{"compound": "Ba₃MgN", "space_group": "Pm-3m", "method": "HSE06", "Poisson's ratio (Hill)": 0.233, "v_L (polycrystal) [km s⁻¹]": 3.562, "isotropic aggregate V_S [km s⁻¹]": 2.102, "θ_D from the mean sound velocity [K]": 209.0}
{"compound": "BaHCl", "space_group": "P4/nmm", "method": "optB88-vdW", "cell volume per atom [Å³ per atom]": 23, "lab value": "volume 23.32 Å³/atom (diffraction)"}